{"formula": "SnTe (tin(II) telluride)", "sg": "#62", "case": "+1% uniaxial strain along [010]", "expt.": "unstrained SnTe (Fm-3m): volume = 31.45 Å³/atom (diffraction)", "xc": "r²SCAN+rVV10", "V/N [A^3/atom]": 32.4}
{"formula": "Al4In3P4As3", "sg": "#160", "xc": "GFN1-xTB (tight binding)", "V/N [A^3/atom]": 23.6}